Calculated properties

μ-Mo6Co7 by DFT-r2SCAN -> volume 12.8 Å³/atom [measured: volume 12.90 Å³/atom (diffraction)]
ScInTe3 (Fddd, orthorhombic) by the study of doping limits (r²SCAN, against HSE06's band edges) -> p-type doping limit above the valence-band top 0.20 eV